First-principles data

Within r2SCAN, rubidium lithium gallium fluoride (Rb₂LiGaF₆) [Fm3̄m] is found to have a volume of 14 Å³/atom. Measurements on Rb2LiGaF6 (R-3m) find a volume of 14.17 Å³/atom (diffraction).